{"compound": "TaNbZr2Si4", "space_group": "Pmmm", "system": "at 2.5 GPa", "method": "LAK", "volume [Å³/atom]": 16.9}
{"compound": "BaLaAlO4 (barium lanthanum aluminum oxide)", "space_group": "I4mm, No. 107", "method": "LDA", "volume [Å³/atom]": 13.1}
{"compound": "V3Pd12Cu8P6 (vanadium palladium copper phosphide)", "space_group": "Fm-3m, No. 225", "method": "GGA-PBE", "volume [Å³/atom]": 14.5}
{"compound": "NaLi3Ta2Nb2O12", "space_group": "Cm", "system": "+3% biaxial strain in the (001) plane", "method": "CHGNet 0.3.0+D3(BJ) (machine-learned potential)", "volume [Å³/atom]": 15.4}
{"compound": "ordered Sn0.5Si0.5P", "space_group": "P3m1, No. 156", "method": "PET-OMat-S (machine-learned potential)", "volume [Å³/atom]": 28.1}
{"compound": "CuZr", "space_group": "Pm-3m", "method": "GGA-PBEsol", "volume [Å³/atom]": 16.8}
{"compound": "ordered Ta0.4Nb0.6N", "space_group": "Cm, No. 8", "system": "-2% (001) biaxial strain", "method": "PET-MAD-S 1.6 (machine-learned potential)", "volume [Å³/atom]": 10.5}
{"compound": "Lu2Te3 (lutetium telluride)", "space_group": "R-3c, No. 167", "method": "MACE-MPA-0 (machine-learned potential)", "volume [Å³/atom]": 33.9}
{"compound": "CdFeTe2 (cadmium iron telluride)", "space_group": "P-4m2, No. 115", "method": "MACE-MPA-0 (machine-learned potential)", "volume [Å³/atom]": 32.4}
{"compound": "ordered Ni2In0.5Ga0.5Zn", "space_group": "Pmmm, No. 47", "method": "GGA-PBEsol", "volume [Å³/atom]": 12.5}
{"compound": "Fe3AuC2 (iron gold carbide)", "space_group": "P6/mmm, No. 191", "method": "GGA-PBE", "volume [Å³/atom]": 10.3}
{"compound": "Cd5ZnS5Se", "space_group": "P3m1", "method": "PET-OMAD-S (machine-learned potential)", "volume [Å³/atom]": 24.3}
{"compound": "CsCl-type CsI", "method": "LDA", "volume [Å³/atom]": 42.8, "observed": "volume = 47.62 Å³/atom (diffraction)"}
{"compound": "ordered Ga1.5Al0.5PBi", "space_group": "Amm2, No. 38", "method": "revPBE", "volume [Å³/atom]": 27.2}
{"compound": "Sc2Y2AlN5 (scandium yttrium aluminum nitride)", "space_group": "R3m, No. 160", "system": "+2.25% (0001) biaxial strain", "method": "PET-OMAD-S (machine-learned potential)", "volume [Å³/atom]": 12.2}
{"compound": "Sr3Zr3Sn2C2 (strontium zirconium tin carbide)", "space_group": "P-4m2, No. 115", "method": "RPBE", "volume [Å³/atom]": 24.3}
{"compound": "In5GaAs6 (indium gallium arsenide)", "space_group": "P-4m2, No. 115", "system": "pressure: 1.5 GPa", "method": "MACE-MPA-0 (machine-learned potential)", "volume [Å³/atom]": 28.0}
{"compound": "Sr2AgInO4 (strontium silver indium oxide)", "space_group": "P4/mmm, No. 123", "method": "MACE-MPA-0 (machine-learned potential)", "volume [Å³/atom]": 18.5}
{"compound": "GaN2Sb", "space_group": "P3m1, No. 156", "method": "PET-OMat-S (machine-learned potential)", "volume [Å³/atom]": 17.2}
{"compound": "LiRhCuBi intermetallic", "space_group": "F-43m, No. 216", "method": "GGA-PBEsol", "volume [Å³/atom]": 15.8}
{"compound": "NiSeTe", "space_group": "P3m1, No. 156", "method": "GGA-PBE", "volume [Å³/atom]": 21.3}
{"compound": "CsCl-type FRb", "method": "RPBE", "volume [Å³/atom]": 22.6, "observed": "FRb (Fm-3m): volume = 22.43 Å³/atom (diffraction)"}
{"compound": "LuAg2FeO4 (lutetium silver iron oxide)", "space_group": "C2/m, No. 12", "method": "GGA-PBE", "volume [Å³/atom]": 14.2}
{"compound": "ordered K0.5Li0.5TaO3", "space_group": "R3, No. 146", "system": "+2.4% (0001) biaxial strain", "method": "GGA-PBE", "volume [Å³/atom]": 13.3}